DFT results

MACE-MPA-0 (machine-learned potential) predicts that cabriite (Pd₂CuSn) has a volume of 16.0 A^3/atom.
PET-OMat-S (machine-learned potential) predicts that calcite-type scandium borate in R3̄c, rhombohedral has a volume of 10.3 A^3/atom. As measured, it has a volume of 9.93 Å³/atom (diffraction).
PET-OMat-S (machine-learned potential) predicts that Mg₂Ge₂PSb₃ in C2, monoclinic has a volume of 29.6 A^3/atom.
SevenNet-0 (machine-learned potential) gives Sr₂CaRuO₆ in Fm3̄m, cubic (remark: not the ground state) a volume of 14.2 A^3/atom.
PBEsol gives Zn4Al3 in P63/m a volume of 15.3 A^3/atom.
PBEsol predicts that SiBi₃O₇ in C222₁, orthorhombic has a volume of 13.1 A^3/atom.
SevenNet-0 (machine-learned potential) gives TiW₅Al₂ in P4̄m2, tetragonal a volume of 15.7 A^3/atom.
PET-OMat-S (machine-learned potential) predicts that Ca₂Au₃InAl₄ in P4̄m2, tetragonal has a volume of 21.2 A^3/atom.
SevenNet-l3i5 (machine-learned potential) gives Pb2AlBiO6 in Fm-3m a volume of 13.3 A^3/atom.
PBEsol predicts that Hf₂Co₄Ga₃ in C2/m, monoclinic has a volume of 13.6 A^3/atom.
PBEsol gives Ni₄Al₂Si₅Ge in P1, triclinic a volume of 13.1 A^3/atom.
HSE06 predicts that K₂CdCl₂Br₂ in I4/mmm, tetragonal has a volume of 32.5 A^3/atom.
PBEsol gives Na4NpO5 in I4/m a volume of 13.0 A^3/atom. Experimentally, Na4NpO5 (I4/m) has a volume of 13.10 Å³/atom (298 K, diffraction).
PBEsol predicts that HfZr3Ni4Ge4 in Pm has a volume of 15.2 A^3/atom.
MACE-MPA-0 (machine-learned potential) gives Sc₂Pt₂Ga in Immm, orthorhombic a volume of 18.6 A^3/atom.
r2SCAN gives TlSbO4 in Cmmm a volume of 13.2 A^3/atom.